When C$_6$Cl$_2$N$_2$S$_4$ (space group P2$_1$/c, #14) is calculated with r2SCAN+D3(BJ), the a is 3.823 Å, the lattice constant b is 7.920 Å, the c is 15.47 Å, the ρ$_{calc}$ is 2.132 g cm⁻³, the mean nearest-neighbor separation is 1.490 Å and the β (conventional cell) is 95.95 degrees. When C6Cl2N2S4 (P21/c) is measured, a = 3.85, b = 7.958, c = 15.528 Å (293 K, X-ray diffraction, on the paper's own axes).
When Hf$_2$FePtSb$_2$ (space group I-42d, #122) is calculated with hybrid DFT (HSE06), the a is 6.201 Å, the c is 12.27 Å, the ρ$_{calc}$ is 11.99 g cm⁻³, the mean nearest-neighbor separation is 2.638 Å, the minimum first-shell distance around Hf is 2.630 Å and the maximum first-shell Hf–neighbour separation r$_{max}$ is 3.288 Å.
When Ti$_3$Ni$_4$ (space group R-3, #148) (at 6 GPa) is calculated with DFT (r2SCAN), the a is 11.04 Å, the c is 4.962 Å, the ρ$_{calc}$ is 7.196 g cm⁻³, the mean nearest-neighbor separation is 2.414 Å, the minimum first-shell distance around Ni is 2.404 Å and the maximum first-shell Ni–neighbour separation r$_{max}$ is 3.046 Å. In the lab, Ti3Ni4 (R-3) at ambient pressure shows a = 11.177, c = 5.058 Å (293 K, diffraction).
When CsZnCoH6 (space group P312) (at 3 GPa) is calculated with hybrid DFT (HSE06), the a is 4.414 Å, the c is 6.147 Å, the ρ$_{calc}$ is 4.214 g cm⁻³, the mean nearest-neighbor separation is 1.693 Å and the ⟨d$_{NN}$⟩ (Zn site, 6-fold coordination) is 1.839 Å.